rhombohedral KO<sub>3</sub>Br (R3m), (0001) biaxial strain, ε = -1% by GGA-PBE -> static dielectric constant 6.4; vs measured: unstrained KO3Br (R3m): static permittivity = 7.3 (295 K, dielectric measurement at 2 MHz)
CsCl-type CsBr by GGA-PBEsol -> static dielectric constant 8.0; vs measured: static permittivity = 6.6 (temperature doubtful, printed as about 20 K)
hexagonal ordered AlSe<sub>0.5</sub>S<sub>0.5</sub> (P-6m2) by PBE+D3(BJ) -> static dielectric constant 8.3
orthorhombic Al<sub>3</sub>As<sub>2</sub>Sb (Imm2), (001) plane strained biaxially by +2%, remaining dimensions unchanged by GGA-PBEsol (remark: doubtful) -> static dielectric constant 12.9
cubic ordered Sn<sub>0.25</sub>Si<sub>0.75</sub>C (P-43m), -3.6% uniaxial strain parallel to [111] by r2SCAN meta-GGA -> static dielectric constant 10.9
trigonal ordered In<sub>0.5</sub>Al<sub>0.5</sub>N (P3m1), -1.5% uniaxial strain parallel to [0001] by GGA-PBEsol (remark: doubtful) -> static dielectric constant 10.8
hexagonal LiI (P6<sub>3</sub>mc), (0001) plane strained biaxially by -2.25%, remaining dimensions unchanged by GGA-PBEsol -> static dielectric constant 4.8; vs measured: unstrained LiI (Fm-3m): static permittivity = 16.904 (300 K)
cubic CdF<sub>2</sub>, (111) biaxial strain, ε = +2% by GGA-PBE -> static dielectric constant 9.8; vs measured: unstrained CdF2 (Fm-3m): static permittivity = 8.33 (300 K, at 0.1-10 MHz)
monoclinic ZrCl<sub>4</sub> (P2/c), +1.2% uniaxial strain parallel to [100] by PBE+D3(BJ) -> static dielectric constant 6.1
cubic Li<sub>2</sub>O (Fm-3m), (001) biaxial strain, ε = +2.4% by GGA-PBEsol -> static dielectric constant 8.1; vs measured: unstrained Li2O (Fm-3m): static permittivity = 8.1 (single crystal, 298 K)
rhombohedral ordered Mg<sub>0.5</sub>Zn<sub>0.5</sub>O (R3m), (0001) biaxial strain, ε = -1.2% by r2SCAN meta-GGA -> static dielectric constant 6.9
cotunnite-type SrH<sub>2</sub>, (001) biaxial strain, ε = -2.4% by GGA-PBE -> static dielectric constant 10.1